K₂PbPCl (Cmmm, No. 65) by PW91 (remark: doubtful: the k-mesh, or the interpolation on it, may be too coarse) -> volume 35 Å³ per atom
BeZrB (P6̄m2, No. 187) by PBEsol -> volume 11 Å³ per atom
HfTaTe4 (P2/m) by PBE+D3(BJ) -> volume 27 Å³ per atom
Ti₃SnO₈ (P3m1, No. 156) by rigid-ion Morse (force field) -> volume 25 Å³ per atom
WSnTe₄ (Imma, No. 74) by PBEsol -> volume 31 Å³ per atom
Ruddlesden-Popper Ba₂PbO₄ by SevenNet-l3i5 (machine-learned potential) -> volume 19 Å³ per atom [observed: volume = 17.44 Å³/atom (diffraction)]
Hf2ZrSTeSe4 (Cm) by r²SCAN+D3(BJ) -> volume 26 Å³ per atom
TiP-type HfP (P63/mmc) by r²SCAN -> volume 18 Å³ per atom
Sr₆AlGaN₆ (P6̄, No. 174) by PW91 -> volume 20 Å³ per atom
ordered Cd₀.₅Hg₀.₅S (P4̄m2, No. 115) by PBE -> volume 26 Å³ per atom
GeBiSbSe4 (R3m) by rev-vdW-DF2 -> volume 27 Å³ per atom
Rb₂CdHgF₆ (Fm3̄m, No. 225) by WC -> volume 18 Å³ per atom